DFT results

rhombohedral CsLa$_{2}$AgSe$_{4}$ (#160); r2SCAN+rVV10; shear modulus G 9 GPa; Young's modulus (Y) 26 GPa
rhombohedral hafnium ditelluride (HfTe$_{2}$) (#166); r2SCAN+rVV10; enthalpy of formation -1.0 eV per atom
FeCo5Si2 (P4/mmm); r2SCAN; magnetic moment per atom 1.2 μB/atom
monoclinic Y$_{2}$Mg$_{3}$ONSe$_{3}$Br (#11); HSE06; calculated E$_{g}$ (direct) 2.55 eV
monoclinic Sc$_{2}$Te$_{2}$Se (#15); r2SCAN+rVV10; volume 28 A^3/atom
BaGeO3 (P212121); DD-r2SCANH with spin-orbit coupling; calculated energy gap 7.2 eV
rhombohedral CoAl$_{3}$O$_{6}$ (#167), (10$\bar{1}$1) surface, spin polarisation off; r2SCAN+U; surface energy γ 1.9 J/m²
BeSi4O9 (Cc); HSE06 with spin-orbit coupling where it matters, at 300 K; m*$_{DOS}$,e (HSE06) 0.54 m₀
pyrite-type iridium ditelluride, (210) surface; r2SCAN+rVV10; work function 4.7 eV [observed: IrTe2 (P-3m1): work function = 5.3 eV (single crystal, (001) face, 298 K, photoemission secondary-electron edge)]
tetragonal NaAlSiO$_{4}$ (#82); r2SCAN; enthalpy of formation -3.0 eV per atom [observed: NaAlSiO4 (carnegieite): formation enthalpy = -2104.3 kJ/mol (298 K)]
orthorhombic LiIrO$_{4}$ (#65); r2SCAN; volume 11 A^3/atom
V7SiO20 (P-1); r2SCAN+U; shear modulus G 17 GPa; Young's modulus (Y) 39 GPa
rhombohedral Dy$_{3}$YSe$_{6}$ (#148); HSE06 (remark: 4f levels left out); calculated energy gap 3.1 eV
rhombohedral Bi$_{2}$In$_{13}$Se$_{21}$ (#148); r2SCAN; magnetic moment per atom 0.0 μB/atom
CsRb3Mg2V2F12 (P63/mmc); r2SCAN+U; volume 16 A^3/atom
cubic ErPdSb (#216); r2SCAN; enthalpy of formation -1.2 eV per atom
β-strontium cyanamide, (01$\bar{1}$2) surface; r2SCAN+rVV10; ionization energy 4.4 eV
monoclinic TlCoO$_{2}$(OH)$_{2}$ (#7); r2SCAN+rVV10; volume 10 A^3/atom
monoclinic TlNi$_{15}$CrSi$_{7}$O$_{32}$ (#8); r2SCAN+U; volume 10 A^3/atom
trigonal ZnGa$_{35}$N$_{36}$ (#156); r2SCAN; magnetic moment per atom 0.0 μB/atom
Tb5NiBi2 (Pnma), (101) surface; r2SCAN; surface energy γ 0.9 J/m²
monoclinic KS$_{9}$ (#5); r2SCAN+rVV10; magnetic moment per atom 0.0 μB/atom
tetragonal VW$_{8}$In (#139); r2SCAN; calculated density 16.34 g cm⁻³; energy relative to competing phases 54 meV atom⁻¹; cohesive energy 7.07 eV per atom; DOS at E$_{F}$ 0.38 per eV per atom
tetragonal BaCd$_{2}$As$_{2}$ (#139), elements: metals; r2SCAN+rVV10; formation energy E$_{f}$ of the most favorable swap defect between two different elements 2.37 eV